Computed values

BLYP run on ScAlO₃ (Pmn2₁) finished: mean atomic volume = 17.2 Å^3/atom [experiment: ScAlO3 (Pnma): volume = 9.30 Å³/atom (293 K, diffraction)]
HSE06 run on Au7Si (Fm-3m) finished: mean atomic volume = 17.3 Å^3/atom
GFN1-xTB (tight binding) run on B₂NP (P-4m2), at p = 2 GPa finished: calculated energy band gap = 2.76 eV
HSE06 run on Fe₄Ga₃ (I4/mmm) finished: mean atomic volume = 13.7 Å^3/atom